Q: What does DFT-LDA give for TlAsSe₂ in P2₁/c?
A: The ΔEf is -0.19 eV atom⁻¹.

Q: What does AM05 give for BeBr₂ in Ibam (remark: it relaxed far from the starting structure)?
A: The ΔEf is -1.02 eV atom⁻¹.
Experimentally, it has a formation enthalpy of -355.6 kJ/mol (298 K).

Q: What does PBE+D3 give for hexagonal InSc₃?
A: The ΔEf is -0.33 eV atom⁻¹.

Q: What does HSE give for L21 MnRh₂Ge?
A: The ΔEf is -0.79 eV atom⁻¹.

Task: estimate the PBE+D3 result for L21 SnMnPd₂.
Answer: ΔEf -0.40 eV atom⁻¹

Task: estimate the vdW-DF2 result for Tl₃AsSe₃ in R3m.
Answer: ΔEf -0.37 eV atom⁻¹

Q: What does HSE give for B2 IrLu in Pm3̄m?
A: The ΔEf is -1.01 eV atom⁻¹.
Experiment gives it a formation enthalpy of -171 kJ/mol (298 K, high temperature calorimetry).

Q: What does r²SCAN give for zincblende HgTe?
A: The ΔEf is -0.20 eV atom⁻¹.
Experimentally, it has a formation enthalpy of -33.9 kJ/mol (298 K).

Task: estimate the PET-MAD (a learned potential that was trained on r2SCAN), at its own relaxed structure and not DFT's result for Zn₃As₂ in P4₂/nmc.
Answer: ΔEf -0.23 eV atom⁻¹
Experimentally, it has a formation enthalpy of -136 kJ/mol.

Q: What does PBE+D3 give for gamma-Ge₃N₄ in Fd3̄m?
A: The ΔEf is -0.05 eV atom⁻¹.
In the lab, Ge3N4 (phase not stated) shows a formation enthalpy of -15.1 kcal/mol (298 K).

Task: estimate the r2SCAN+D4 result for beta-tungsten oxide (W₁₀O₂₉).
Answer: ΔEf -2.33 eV atom⁻¹
In experiments on it, the formation enthalpy is -16200 kJ/mol for W20O58, or -2.15 eV/atom (monoclinic).

Q: What does SCAN give for fluorite-type SrF₂?
A: The ΔEf is -4.25 eV atom⁻¹.
Experiment gives it a formation enthalpy of -1217.1 kJ/mol (298 K).

Task: estimate the vdW-DF2 result for RbH₃Se₂O₆ in P2₁2₁2₁.
Answer: ΔEf -1.08 eV atom⁻¹

Q: What does vdW-DF2 give for Cu2SnS3 in Cc?
A: The ΔEf is -0.41 eV atom⁻¹.
Experiment gives Cu2SnS3 (Cc) a formation enthalpy of -263.8 kJ/mol (powder, measured enthalpy of 2CuS + SnS reaction).

Q: What does HSE give for long-period superstructure ε-SnCu₃?
A: The ΔEf is -0.05 eV atom⁻¹.
In the lab, SnCu3 (orthorhombic Cu3Ti type, Pmmn) shows a formation enthalpy of -32.8 kJ/mol.

Q: What does HSE06+D3 give for Bi2O2Se in I4/mmm?
A: The ΔEf is -1.01 eV atom⁻¹.
Measurements on Bi2O2Se (I4/mmm) find a formation enthalpy of -437.7 kJ/mol (298 K, temperature dependence of measured decomposition pressure).

Task: estimate the BEEF-vdW, with its ensemble's spread result for Mn₂Nb in P6₃/mmc.
Answer: ΔEf -0.15 eV atom⁻¹
Measurements on Mn2Nb (P63/mmc) find a formation enthalpy of -45.04 kJ/mol (C14 Laves, MgZn2-type, 298 K, drop isoperibolic calorimetry in Ni bath).

Task: estimate the PBE+D3 result for CsCl-type CuY.
Answer: ΔEf -0.21 eV atom⁻¹
As measured, it has a formation enthalpy of -39 kJ/mol.

Task: estimate the LAK result for hexagonal GaInO₃ in P6₃/mmc.
Answer: ΔEf -2.06 eV atom⁻¹

Q: What does BEEF-vdW give for Ti₂Sm₂O₅S₂ in I4/mmm?
A: The ΔEf is -2.91 eV atom⁻¹.

Task: estimate the BEEF-vdW result for Be4Si2O7(OH)2 in Cmc21.
Answer: ΔEf -2.46 eV atom⁻¹

Task: estimate the BEEF-vdW result for orthorhombic CaZrO3 in Pnma.
Answer: ΔEf -3.35 eV atom⁻¹
In experiments on it, the formation enthalpy is -1767 kJ/mol, or -3.662 eV/atom (298 K, Kubaschewski's thermochemical tables).

Q: What does GGA-PBE give for barite-type CrBaO₄?
A: The ΔEf is -2.44 eV atom⁻¹.
In experiments on it, the formation enthalpy is -1446 kJ/mol, or -2.4978 eV/atom (298 K).

Q: What does vdW-DF-cx give for PbAlO₄B in Pnma?
A: The ΔEf is -2.42 eV atom⁻¹.